Ga3Mo4Se11 (P321)
functional: DD-r2SCANH with spin-orbit coupling
DD-r²SCANH E_g(min. direct) − E_g(fundamental): 0.19 eV

Cu6HfTaTe7I (R3m, rhombohedral)
functional: DFT-r2SCAN
average volume per atom: 27.3 Å3/atom

Zr6ON2 (Pnnm, orthorhombic)
functional: linear response in PBEsol
electron-phonon coupling constant λ: 0.56

corundum-type gallium oxide
functional: r2SCAN+U
ρ_calc: 6.46 g/cm^3
observed: density = 6.44 g/cm³ (alpha)

alpha-Zn3(PO4)2 (C2/c)
functional: Boltzmann equation in r2SCAN
relative coherence contribution to the lattice thermal conductivity at 300 K (r2SCAN): 14 %
ratio of largest to smallest principal lattice thermal conductivity at 300 K from the phonon Boltzmann equation at the r²SCAN level: 1.64
lattice thermal conductivity along the least conductive direction at 300 K (BTE, r2SCAN): 1.58 W/(m K)
average frequency-normalised phonon broadening at 300 K at the r2SCAN level: 2.9 %
BTE-calculated mean phonon thermal conductivity κ_ph at 300 K using the r²SCAN functional: 2.20 W/(m K)

In2SbTe (P4/mmm, tetragonal)
functional: r2SCAN+rVV10, with independent particles
k (film, λ = 193 nm): 2.03
optical constant n of the film at a wavelength of 193 nm: 1.12
thickness for OD 3 at 193 nm: 55 nm

scandium iridium boride (ScIr3B) (Pbam, orthorhombic)
functional: DFT-r2SCAN
heat of formation: -0.75 eV atom⁻¹

calcium platinum oxide (CaPtO3) (R-3, rhombohedral)
functional: DFT-r2SCAN
average volume per atom: 12.7 Å3/atom
observed: CaPtO3 (Cmcm): volume = 11.40 Å³/atom (diffraction)

MgWO4 (magnesium tungstate) (C2/m, monoclinic)
functional: r2SCAN+U
magnetic moment: 0.00 μB/atom

AlBS3 (Cmc2_1, orthorhombic)
functional: DFT-r2SCAN
TD-DFT optical penetration depth δ_p at λ = 30.4 nm: 265.4 nm
TD-DFT optical penetration depth δ_p at λ = 58.4 nm: 16.1 nm
30.4 nm reflectivity calculated with time-dependent DFT: 0.25 %
58.4 nm reflectivity calculated with time-dependent DFT: 11.7 %

MgP2 (Pna21), (100) surface
functional: DFT-r2SCAN
E_surf: 0.55 J/m^2

HfTiO4 (P21/c)
functional: DFT-r2SCAN
bulk elastic modulus: 227 GPa
observed: HfTiO4 (columbite-type (alpha-PbO2), disordered cations, Pbcn): bulk modulus = 147 GPa (ceramic, 300 K, high-pressure x-ray diffraction)